First-principles data

Within HSE06, Pb5MgSe3Te3 in P3m1 is found to have a theoretical direct band gap of 1.004 eV. Within r2SCAN+D3(BJ), ZrBr2Cl in Amm2 is found to have a theoretical direct band gap of 0.562 eV. Measurements on BP (F-43m) find a smallest direct gap of 4.25 eV (film, photo- and electroreflectance). Within rev-vdW-DF2, BP in P63/mmc (+0.75% biaxial strain in the (0001) plane) is found to have a theoretical direct band gap of 0.853 eV. CaAlNO in Pca21 was studied in HSE06, where its theoretical direct band gap equals 3.542 eV. Within SCAN+rVV10, Mg2SiS4 in P-3m1 (-1% uniaxial strain along [11-20]) is found to have a theoretical direct band gap of 2.797 eV. Ruddlesden-Popper Ba4Zr3S10 in I4/mmm was studied in HSE06, where its theoretical direct band gap equals 1.569 eV. C2H6N10O2 in P-1 (at 2 GPa) was studied in LDA, where its theoretical direct band gap equals 3.122 eV. Within HSE06+D3(BJ), C10H6Cl2N2O4 in P-1 (+2% biaxial strain in the (001) plane, other dimensions held) is found to have a theoretical direct band gap of 2.470 eV, a strain energy per atom of 0.567 meV/atom and a mean in-plane normal stress in the tension-positive convention of 0.355 GPa. In experiments on TiO2 (Pbca), the band gap is 3.2 eV (brookite, approximate). brookite titanium(IV) oxide was studied in HSE06, where its theoretical direct band gap equals 3.799 eV. Within vdW-DF2, Ag3Cd2AsO6 in C2/m (+1.2% shear strain between [010] and [100]) (remark: doubtful: the gap is so narrow that the bands may be crossed or inverted) is found to have a theoretical direct band gap of 0.166 eV. Within MN12-SX, C2H10N2OS3W in P21/c is found to have a theoretical direct band gap of 3.563 eV. C4H7I2NS2 in Cc (+0.8% uniaxial strain along [010]) was studied in DSH+SOC, where its theoretical direct band gap equals 4.112 eV.